Simulation summary

- cubic Laves phase LuAl₂ (space group Fd3̄m, cubic): DFT-PBE volume per atom 19 Å³ per atom
- Ag8SiS6 (space group Pna21): rVV10 (remark: it relaxed far from the starting structure) volume per atom 21 Å³ per atom; vs lab value: volume 19.59 Å³/atom (diffraction)
- Hf3Ge2 (space group P4/mbm): PBE0 volume per atom 19 Å³ per atom
- MnV2O4 (space group Fd-3m): SCAN volume per atom 11 Å³ per atom; vs lab value: volume 11.04 Å³/atom (diffraction)
- Zr-Sn compound Zr₅Sn₃ (space group P6₃/mcm, hexagonal): optB88-vdW volume per atom 23 Å³ per atom
- Dy2O3 (space group Ia-3): DFT (r2SCAN) volume per atom 15 Å³ per atom; vs lab value: volume 15.01 Å³/atom (diffraction)
- Tm-Au compound TmAu₃ (space group Pmmn, orthorhombic): B3LYP volume per atom 20 Å³ per atom; vs lab value: volume 18.83 Å³/atom (diffraction)
- CuH (space group P63mc): MS2 volume per atom 8 Å³ per atom; vs lab value: volume 8.36 Å³/atom (diffraction)
- yttrium chromate(V) (space group I4₁/amd, tetragonal): BLYP volume per atom 14 Å³ per atom; vs lab value: volume 13.17 Å³/atom (diffraction)
- YAP (yttrium orthoaluminate): r2SCAN+D4 volume per atom 10 Å³ per atom; vs lab value: YAlO3 (P63/mmc): volume 12.34 Å³/atom (diffraction)
- tetragonal bismuth oxybromide (space group P4/nmm, tetragonal): rev-vdW-DF2 volume per atom 21 Å³ per atom; vs lab value: volume 20.64 Å³/atom (diffraction)
- MgCu2-type ScNi₂: optB86b-vdW volume per atom 13 Å³ per atom; vs lab value: volume 13.84 Å³/atom (diffraction)